First-principles data

* Sb2Te3 (antimony tritelluride) in R-3m, #166: PBE+D3(BJ) average volume per atom 31.5 Å3/atom; vs measured: volume 31.97 Å³/atom (302 K, diffraction)
* SnSiO4 in C2: DFT-r2SCAN (remark: doubtful) hole conductivity effective mass (directional harmonic mean) 5.129 m_0
* K2PtC2 in P-3m1, #164: DFT-PBEsol (remark: doubtful) mean clamped-ion dielectric constant 9.534, directionally averaged long-wavelength refractive index 3.088
* SnPb3O4 in I4mm, #107, +2.4% biaxial (001) strain at constant perpendicular cell length: rev-vdW-DF2 effective mass of electrons 0.35 m_0
* Pb3ZnSeTe3 in R3m, #160: DFT-PBE hole conductivity effective mass (directional harmonic mean) 0.545 m_0
* NaLaZr2O6 in P4/mmm, #123: DFT-PBEsol bulk modulus K 168 GPa
* ordered Sn0.625Ge0.375O in Cm, #8: rev-vdW-DF2 (remark: doubtful: the cell's symmetry or starting geometry may have kept it from a lower structure) effective mass of electrons 0.39 m_0
* lanthanum stannate pyrochlore: DFT-PBEsol unit-cell parameter a 10.70 Å, density 6.803 g/cm^3, average nearest-neighbor distance 2.149 Å, min. La–1NN distance 2.316 Å, largest La–ligand distance in the first coordination shell 2.608 Å; vs measured: a = 10.703 Å (pyrochlore, neutron powder diffraction)
* zinc-blende ZnS, +1% strain applied along the [110] axis: PBE+D3(BJ) average volume per atom 19.5 Å3/atom; vs measured: unstrained ZnS (F-43m): volume 19.09 Å³/atom (diffraction)
* Co3PtSi8 in Pmmm: PET-OMat-S (machine-learned potential) average volume per atom 13.7 Å3/atom
* C11b Cr2Al, +1% strain applied along the [110] axis: CHGNet 0.3.0 (machine-learned potential) strain energy Es 0.501 meV per atom, uniaxial stress (+ tensile, − compressive) 1.215 GPa
* alpha-germanium monotelluride in R3m, #160: WC calculated minimum direct band gap 0.542 eV
* CrTe2 (chromium ditelluride), nanosheet: DFT-PBEsol average DOS within approximately ±0.2 eV of the Fermi level 0.628 states/eV per atom, spin polarization ratio near the Fermi energy 70.34 %, largest atomic spin magnetic moment 2.487 μ_B
* Ta2NbAl9 in Fmmm, #69: LAK average DOS within approximately ±0.4 eV of the Fermi level 0.146 states/eV per atom
* ordered InGa0.5Al0.5S3 in Cm, #8, biaxial ε∥ = +2%, (010) plane: DFT-PBEsol effective mass of electrons 0.49 m_0
* CuPt-type In0.5Ga0.5As: DFT-HSE06 calculated band-gap energy 0.20 eV; vs measured: In0.5Ga0.5As (alloy, F-43m): band gap 0.72 eV (polycrystal, 300 K, direct, n = 5e16 to 2.5e18 cm-3, photoconductivity)
* ordered W0.5Mo0.5O3 in Fm-3m, #225, biaxial ε∥ = +2%, (001) plane: PBEsol+U strain energy Es 17.27 meV per atom, mean biaxial stress (tension positive) 10.57 GPa
* SbAlSe2Te in R3m, #160: DFT-HSE06 calculated minimum direct band gap 0.553 eV
* HfNb2TaC4 in R3m, #160: DFT-r2SCAN density 10.72 g/cm^3, average nearest-neighbor distance 2.245 Å, unit-cell parameter a 3.191 Å, lattice parameter c 31.25 Å, average of the 6 shortest interatomic distances from the Ta site 2.237 Å
* Hf2ZrS5Se in P3m1, #156, biaxial ε∥ = -0.75%, (0001) plane: PBE+D3(BJ) (remark: doubtful: the gap is so narrow that the bands may be inverted) effective mass of electrons 0.57 m_0
* Mg2Co3Cu3C2 in P-4m2, on the lattice of Mg2Co3Pt3C2: LAK average DOS within approximately ±0.2 eV of the Fermi level 0.274 states/eV per atom, spin polarization ratio near the Fermi energy -63.47 %, largest atomic spin magnetic moment 1.891 μ_B
* ordered ZnS0.75Se0.25 in P3m1, #156: DFT-PBEsol (remark: without LO-TO splitting) top zone-centre optical mode 336 cm-1
* In4Se3S, sheet: DFT-PBE (remark: doubtful) conduction band minimum below the vacuum level 4.61 eV
* ordered Sn0.4Si0.1Ge0.5 in Imm2, #44: MACE-MPA-0 (machine-learned potential) θD from the mean sound velocity 216.2 K